## B1 CeN
DFT-PBE results
cell volume per atom: 16.2 Å^3/atom
experiment: volume 15.73 Å³/atom (diffraction)

## type-I clathrate Ba₄Au₃Ge₂₀
r²SCAN+D3 results
cell volume per atom: 23.2 Å^3/atom
experiment: volume 23.32 Å³/atom (diffraction)

## NaClO₃ (P2₁3, no. 198)
r²SCAN+D4 results
C33: 62.3 GPa
C44: 13.3 GPa
C66: 13.3 GPa
experiment: C44 11.8 GPa (cubic, single crystal)

## Ta₂NiS₅ (Cmcm, no. 63)
PBE0 results
unit-cell parameter a: 3.425 Å
cell parameter along the b axis: 13.803 Å
c-axis length: 15.117 Å
experiment: a = 3.415, b = 12.146, c = 15.097 Å (orthorhombic, earlier experimental structure determination, on the paper's own axes)

## NbS₂Cl₂ (C2/m, no. 12)
r²SCAN0 results
E_form: -1.30 eV atom⁻¹

## EuF2 (Fm-3m)
optB88-vdW results
unit-cell parameter a: 5.824 Å
experiment: a = 5.84 Å (fluorite, nearest to 1:2 stoichiometry obtained, may contain some trifluoride)

## Ca4PrO(BO3)3 (Cm)
revPBE+D3 results
unit-cell parameter a: 8.151 Å
cell parameter along the b axis: 16.056 Å
c-axis length: 3.615 Å
β angle: 101.24 °
experiment: a = 8.135, b = 16.067, c = 3.602 Å (295 K, powder XRD, on the paper's own axes)

## scheelite SrWO₄ (I4₁/a, no. 88)
DFT-HSE06 results
theoretical smallest valence-to-conduction band separation at the same k-point: 6.17 eV

## calcite (CaCO₃)
vdW-DF3-opt2 results
C33: 87.6 GPa
C44: 35.7 GPa
C66: 47.5 GPa
experiment: C33 83.1 GPa (calcite, single crystal, 298 K), C44 33.5 GPa (calcite), C66 43.3 GPa (calcite, single crystal)

## Sr2YTaO6 (P21/c)
DFT-HSE06 results
theoretical band-gap energy: 5.52 eV
experiment: optical gap 4.7 eV (at room temperature, from the onset of optical absorption)

## SrMn2As2 (P-3m1)
SCAN results
remark: in its own antiferromagnetic order
net magnetization: 0.00 Bohr magnetons per atom

## hexagonal close-packed Zr
rev-vdW-DF2 results
C33: 169 GPa
C44: 23.0 GPa
C66: 39.6 GPa
experiment: C33 164.8 GPa (hcp, single crystal, 298 K), C44 32 GPa (hexagonal, single crystal, 293 K), C66 35.3 GPa (α, single crystal, 298 K)

## BaMnO₃ (P6₃mc, no. 186)
DFT-r2SCAN results
cell volume per atom: 13.6 Å^3/atom
experiment: BaMnO3 (P63/mmc): volume 13.54 Å³/atom (diffraction)

## orthorhombic TmFeO₃
r²SCANh results
remark: 4f levels left out
theoretical band-gap energy: 3.07 eV

## K₂CuGa₃Se₆ (C2/c, no. 15)
HSEsol results
E_form: -0.95 eV atom⁻¹

## spinel ZnCr₂S₄ (Fd3̄m, no. 227)
optB86b-vdW results
C33: 135 GPa
C44: 45.1 GPa
C66: 45.1 GPa